We ran HSE06 on CaSnO3 (No. 62) and found that its theoretical band gap is 4.2 eV. When it is measured, the optical gap is 4.44 eV (at an unstated temperature).
We ran HSE06 on Cu2CdSiTe2S2 (No. 5) and found that its theoretical band gap is 1.7 eV.
We ran DD-r2SCANH on orthorhombic perovskite ScAlO3 and found that its theoretical band gap is 7.7 eV.
We ran HSE06 on Ba3CdNb2O9 (No. 165) and found that its theoretical band gap is 4.5 eV.